Computed values

HSEsol gives the (10-10) surface of CdCo2F6 (space group P-31m) (13.4 Å film) an electron affinity χ of 3.44 eV. r2SCAN+D3(BJ)-ATM gives a (110)-oriented orthorhombic AlGaNP surface (space group Pmc2$_1$) (9.1 Å film) an electron affinity χ of 3.66 eV. DFT (PBEsol) gives Sc3ZnN (space group R-3c) an incompressibility of 112 GPa. PET-MAD-S 1.6 (machine-learned potential) gives Sb$_{Se}$ in tetragonal Hg$_2$SeTe (space group P$\bar{4}$m2) (1 in 8) a ΔE$_{sub}$ of 1.04 eV. evGW@r2SCAN gives tetragonal AlNaSe$_2$ (space group I$\bar{4}$2d) a computed bandgap energy of 4.79 eV. hybrid DFT (HSE06) predicts that Sn$_{Bi}$ (site 2 of 2) in triclinic BiBaO$_3$ (space group P$\bar{1}$) (1 in 6) has an electronic density of states near the Fermi level (within about 0.4 eV) of 0.062 states/eV per atom. r2SCAN+D3(BJ) gives Mg2PbSiP4 (space group I-4) a cell volume per atom of 23.1 Å^3/atom. r2SCAN-L predicts that a (110)-oriented tetragonal Sn$_4$AgSe$_5$ surface (space group I4/m) (13.0 Å film) has an electronic density of states near the Fermi level (within about 0.2 eV) of 0.350 states/eV per atom. DFT (LDA) gives a (11$\bar{2}$0)-oriented trigonal GaFeCsF$_6$ surface (space group P312) (10.8 Å film) (remark: doubtful: it includes the strain energy of another functional's geometry) a surface energy of 0.54 J m⁻². HLE17 gives a (110)-oriented cubic ZnPdRhY surface (space group F$\bar{4}$3m) (6.8 Å film) (remark: doubtful) an electronic density of states near the Fermi level (within about 0.2 eV) of 0.547 states/eV per atom. DFT (r2SCAN) gives rhombohedral CuSiAsS (space group R3m) a cell volume per atom of 19.0 Å^3/atom. DFT (r2SCAN) gives a (11$\bar{2}$0)-oriented rhombohedral SnPbSe$_2$ surface (space group R$\bar{3}$m) (8.5 Å film) a surface energy of 0.22 J m⁻². SevenNet-0 (machine-learned potential) gives monoclinic Zn$_2$Au$_5$ (space group C2/c) a frequency of the lowest Γ-point optical mode (negative values denote imaginary frequencies) of 21.97 1/cm. hybrid DFT (HSE06) gives triclinic B$_5$P$_2$AsBiSb (space group P1) an incompressibility of 135 GPa. Experimentally, undoped Mg2SiO4 (forsterite, olivine, Pnma) has a band gap of 8.8 eV (approximate). mBEEF gives Zn substituting for Si in Mg2SiO4 (space group Fd-3m) (1 in 8) a computed largest spacing between adjacent energy levels near the Fermi level of 5.621 eV and a computed E$_{gap}$ (HOMO-LUMO) of 0.000 eV. hybrid DFT (HSE06) predicts that a (010)-oriented monoclinic CoHf$_2$Si$_2$ surface (space group C2/m) (5.8 Å film) has a computed bandgap energy of 0.00 eV. rVV10 gives a sheet of Hf2Ti2Se5Te3 (space group Pm) (1 layer) a WF of 5.10 eV. MS0 gives the (100) surface of LaIrPdGa2 (space group P4/nmm) (6.4 Å film) a WF of 3.87 eV. DFT (LDA) gives a (100)-oriented monoclinic AlPt$_5$ surface (space group C2/m) (11.5 Å film) a WF of 5.71 eV. MACE-MPA-0+D3(BJ) (machine-learned potential) gives La2Se3S (space group Imm2) a cell volume per atom of 27.7 Å^3/atom. r2SCAN+D3(BJ) predicts that monoclinic Ga$_2$InAl$_5$Te$_2$Se$_6$ (space group Pm) (remark: doubtful: it includes the strain energy of another functional's geometry) has a formation energy per atom of -0.64 eV atom⁻¹. PET-OMat-S (machine-learned potential) predicts that monoclinic Cu$_2$Au$_8$Mn (space group C2/m) has a Hill shear modulus of 26.82 GPa, an E$_{VRH}$ of 75.35 GPa, a Voigt-Reuss-Hill Poisson ratio ν$_{VRH}$ of 0.405, an isotropic aggregate V$_P$ of 3.237 km s⁻¹, a v$_t$ (polycrystal) of 1.296 km s⁻¹ and a Debye temperature derived from elastic moduli of 171.3 K. hybrid DFT (HSE06) gives orthorhombic GaNi$_2$Y$_2$ (space group Immm) (remark: doubtful: it includes the strain energy of another functional's geometry) a formation energy per atom of -0.60 eV atom⁻¹. Experiment gives V (Im-3m) a work function of 4.3 eV. HISS predicts that the (10-11) surface of V (space group Im-3m) (10.2 Å film) has a WF of 5.02 eV. DFT (PBEsol) gives tetragonal InPO$_4$ (space group I$\bar{4}$) a Hill shear modulus of 8.71 GPa, an E$_{VRH}$ of 22.37 GPa, a C11 of 34.92 GPa, a C12 of 0.47 GPa and a C13 of 15.20 GPa. hybrid DFT (HSE06) gives a (11$\bar{2}$0)-oriented rhombohedral Zn$_2$Hg$_2$MgTe$_5$ surface (space group R3m) (8.9 Å film) an ionization potential (IP) of 5.69 eV. BEEF-vdW gives a (100)-oriented monoclinic Al$_4$Cu$_2$Co surface (space group C2/m) (12.5 Å film) a computed bandgap energy of 0.00 eV. DFT (r2SCAN) predicts that monoclinic Y$_2$GeO$_5$ (space group C2/c) has a formation energy per atom of -3.19 eV atom⁻¹. vdW-DF2 predicts that a (11$\bar{2}$0)-oriented hexagonal Zr$_4$C$_2$SbS surface (space group P$\bar{6}$m2) (5.1 Å film) has an electronic density of states near the Fermi level (within about 0.2 eV) of 0.529 states/eV per atom. HSE06@PBE gives a (11$\bar{2}$0)-oriented rhombohedral MgHgTe$_2$ surface (space group R3m) (9.2 Å film) a computed lowest direct band-gap energy E$_{dir}$ of 1.970 eV. DFT (r2SCAN) predicts that La$_{i}^{×}$ in tetragonal CoRuLaB$_2$ (space group I$\bar{4}$m2) (25-atom cell) has an electronic density of states near the Fermi level (within about 0.4 eV) of 0.431 states/eV per atom. DFT (PBEsol) predicts that Vac$_{Mg}^{×}$ in cubic AgPdZrMg (space group F$\bar{4}$3m) (32-atom cell) has an electronic density of states near the Fermi level (within about 0.4 eV) of 0.691 states/eV per atom.